DFT results

| Formula | Space group | Case | experiment | Method | Remark | Electron affinity (EA) [eV] |
|---|---|---|---|---|---|---|
| antifluorite Li2Se(110) surface | - | 12.8 Å slab | - | RPBE | - | 1.54 |
| InSb(110) surface | - | 14.1 Å slab | electron affinity = 4.59 eV (single crystal, (110) face, photoelectric threshold minus gap) | HSE06 | - | 3.92 |
| ordered W0.5Mo0.5Se2 | - | 2D sheet | - | vdW-DF-cx | - | 3.88 |
| sphalerite (ZnS) | - | (110) surface plane, 13.3 Å slab | electron affinity = 3.8 eV ((110) face, photoemission ionisation energy minus band gap) | PBEsol | - | 3.72 |
| ordered In0.5Ga0.5N(010) surface | Pmc21 | 11.7 Å slab | - | PBE | - | 4.54 |
| Bi6Te5SSe3 | - | sheet | - | PBEsol | doubtful | 4.96 |
| NbSiC2 | P63mc | (11-20) surface, 6.4 Å film | - | PBE | - | 3.61 |
| SnSe2 | - | sheet | - | HSE06 | - | 5.14 |